Simulation summary

Hf4Ti2C3N3 in Pm, No. 6; PET-OMAD-S (machine-learned potential); G_H 169.9 GPa; modulus of elasticity (Hill average) 412.5 GPa; ν (Hill average) 0.214; isotropic aggregate V_P 6.505 km/s; transverse elastic wave velocity in the polycrystal 3.923 km/s; elastic Debye temperature θ_D 578.4 K
cubic SrTiO3 in Pm-3m, No. 221, Pmmm prior to relaxation; SevenNet-l3i5 (machine-learned potential); atomic volume 12.3 A^3/atom [observed: volume 11.91 Å³/atom (diffraction)]
GeSSe in P3m1; PET-MAD-S 1.6+D3(BJ) (machine-learned potential); G_H 20.32 GPa; modulus of elasticity (Hill average) 51.95 GPa; elastic modulus C11 128.1 GPa; elastic modulus C12 54.39 GPa; elastic modulus C13 11.81 GPa; elastic modulus C33 33.16 GPa
AlB4P5 in R3m, No. 160; PET-MAD-S 1.6 (machine-learned potential) (remark: without LO-TO splitting); highest phonon wavenumber at q = 0 (without LO–TO splitting) 785 1/cm
CdAl2Se2Te2 in P1, No. 1; PET-OMAD-S (machine-learned potential); atomic volume 28.3 A^3/atom
B20 FeSi, (111)-plane biaxial strain: +2%, cell clamped out of plane; GW (G0W0 from PBE) (remark: doubtful: the step to a band edge, which was taken from another method's bands, may not hold here); calculated minimum direct band gap 0.188 eV [observed: unstrained FeSi (cubic FeSi (B20), P213): smallest direct gap 0.07 eV (single crystal, 7 K, spectroscopic ellipsometry)]
ordered W0.75Mo0.25S2 in P-6m2, No. 187, +2.25% shear deformation between [1-100] and [0001]; HSE06@PBE; calculated band gap 1.30 eV [observed: W0.75Mo0.25S2 (alloy, P63/mmc): band gap 2.27 eV (1 layer, 300 K, scanning tunnelling spectroscopy)]
intermetallic Sc4HgPb in P-6m2, No. 187; SevenNet-0 (machine-learned potential); E_form -0.38 eV/atom
Ba4Zr3SnO12 (barium zirconium tin oxide) in P4/mmm, No. 123, -2% equibiaxial strain in (001); r2SCAN; atomic volume 14.3 A^3/atom
rock-salt InAs; PBEsol; isotropic aggregate V_P 3.975 km/s; transverse elastic wave velocity in the polycrystal 2.019 km/s; elastic Debye temperature θ_D 238.3 K [observed: InAs (F-43m): longitudinal speed of sound 4.35 km/s, transverse speed of sound 2.35 km/s; InAs (sphalerite, F-43m): Debye temperature 249 K (0 K)]
VWO5 in I4mm; PBE; density of electronic states g(E) within roughly 0.2 eV on either side of the Fermi level 0.321 states/eV per atom
ScIn3O6 (scandium indium oxide) in R3, No. 146; PBEsol (remark: doubtful); hole effective mass m_h* harmonically averaged over directions 2.019 m₀